Computed values

GW (G0W0 from PBE) run on zinc blende CdS, +3% uniaxial strain along [001], other dimensions held finished: calculated band gap Eg = 1.81 eV [experiment: unstrained CdS (zincblende, F-43m): band gap 2.4 eV (300 K, direct)]
MACE-MPA-0+D3(BJ) (machine-learned potential) run on β-GaS (P6_3/mmc), -1.5% biaxial strain in the (0001) plane finished: volume = 21.4 Å³ per atom [experiment: unstrained GaS (P63/mmc): volume 21.57 Å³/atom (diffraction)]
PET-OMat-S (machine-learned potential) run on monoclinic Sn2Si3Ge5 (C2), -3% uniaxial strain along [100] finished: volume = 24.3 Å³ per atom
HSE06@PBE run on trigonal BeZnS2 (P3m1) finished: calculated band gap Eg = 4.24 eV
GGA-PBE run on SrCaAl2O6 (P4/mmm), +1.5% uniaxial strain along [001] finished: mean transverse strain ε_trans = -0.380 %
r²SCAN run on tetragonal NaCuTiN2 (P-4m2) finished: volume = 13.9 Å³ per atom
PET-MAD-S 1.6 (machine-learned potential) run on HfNbAlC (P-3m1), +3% uniaxial strain along [0001] finished: volume = 15.6 Å³ per atom
r²SCAN run on Bi2InSbS6, nanosheet finished: heat of formation = -0.44 eV per atom
PET-OMAD-S (machine-learned potential) run on NbP (I41md) finished: bulk modulus B = 177 GPa [experiment: bulk modulus 207 GPa (synchrotron XRD in a diamond anvil cell)]
PET-OMAD-S (machine-learned potential) run on tetragonal Cs2SnGeCl6 (P4/mmm), at 8 GPa finished: volume = 25.5 Å³ per atom
PBE+D3(BJ) run on rhombohedral InSbI6 (R3) finished: calculated lowest direct band-gap energy E_dir = 1.652 eV
PET-OMat-S (machine-learned potential) run on Ga5PAsSb3 (R3m) finished: bulk modulus B = 51 GPa
rev-vdW-DF2 run on WSeTe, nanosheet, +2.4% biaxial strain in its plane (remark: doubtful) finished: VBM depth below vacuum = 5.47 eV
r²SCAN run on monoclinic Pt4GeSi3 (Pm), -1.5% uniaxial strain along [010] finished: density of states within about 0.2 eV of the Fermi energy = 0.219 states/eV per atom
GGA-PBEsol run on rhombohedral Zr3O (R32) finished: density of states within about 0.4 eV of the Fermi energy = 0.636 states/eV per atom
GGA-PBE run on Co4HfZrSi4 (C2/m) finished: volume = 13.4 Å³ per atom
GGA-PBEsol run on tetragonal Mg3ZnO4 (P4/mmm), at 20 GPa finished: lattice parameter along the a axis = 2.895 Å, c-axis lattice parameter = 8.180 Å, mass density = 4.899 g cm⁻³, average distance from each atom to its closest neighbor = 2.035 Å, distance from oxygen to the closest atom in its first coordination shell = 2.019 Å, distance from oxygen to the furthest atom in its first coordination sphere = 2.071 Å
r2SCAN+rVV10 run on trigonal TiAlN2 (P3m1) finished: calculated band gap Eg = 0.00 eV
GGA-PBE run on TaVN2 (P-6) (remark: doubtful) finished: density of states within about 0.4 eV of the Fermi energy = 0.248 states/eV per atom
GGA-PBEsol run on cubic Cu4OS (P-43m), +1% uniaxial strain along [111] (remark: doubtful) finished: mean high-frequency relative permittivity = 9.955, long-wavelength refractive index n∞ averaged over polarisation directions = 3.155
PBE+D3(BJ) run on orthorhombic Cu2Al3 (Immm) finished: calculated band gap Eg = 0.00 eV
GGA-PBEsol run on trigonal InGa3N4 (P3m1) finished: frequency of the lowest Γ-point optical mode (negative values denote imaginary frequencies) = 75.84 1/cm
GGA-PBE run on monoclinic Mn2SSe (P2_1/m), on the lattice of Fe2SSe finished: net spin moment = 0.01 μB per atom
GGA-PBE run on epsilon-LiV2O5 finished: largest single-site spin moment (m_max) = 0.601 μ_B